First-principles data

Q: What does r2SCAN give for Zn2Ge2PAs3 in P1 (-1% uniaxial strain along [100])?
A: The volume is 21.8 Å³ per atom.

Task: estimate the rev-vdW-DF2 result for trigonal Sc$_3$TeS$_2$ in P$\bar{3}$m1, no. 164 (biaxial ε$_∥$ = -2.25%, (0001) plane).
Answer: volume 21.6 Å³ per atom

Q: What does r2SCAN give for monoclinic Co$_3$Ni$_3$Ge$_2$Si$_4$ in Pm, no. 6 (pressure: 4 GPa)?
A: The volume is 11.4 Å³ per atom.

Q: What does r2SCAN give for orthorhombic tridymite (SiO2) in C2221?
A: The volume is 14.9 Å³ per atom.
In the lab, it shows a volume of 15.08 Å³/atom (diffraction).